DFT results

We ran DFT (r2SCAN) on trigonal Al2C2Ti3V [P3m1] and found that its density of states within about 0.4 eV of the Fermi energy is 0.421 states/eV per atom.
As measured, NaBr (Fm-3m) has an electron affinity of 0.4 eV (experimental parameter quoted from the review by Poole et al.). When the (110) surface of rock-salt NaBr [Fm-3m] (12.5 Å film) is calculated with DFT (PBEsol), the electron affinity is 2.3 eV.
We ran PBE+D4 on Si substituting for Al (site 2 of 2) in InAl2As3 [P3m1] (1 in 8) (remark: doubtful: it includes the strain energy of another functional's geometry) and found that its ΔE_sub is 1.6 eV.
When a neutral Co vacancy (site 1 of 3) in Li4Co3OF8 [Cm] (48-atom cell) is calculated with PBE0, the calculated widest band gap in the vicinity of the Fermi level is 2.169 eV, the calculated energy gap between occupied and unoccupied states is 2.169 eV, the M_tot per cell is 22 Bohr magnetons and the largest atomic spin magnetic moment is 2.656 Bohr magnetons.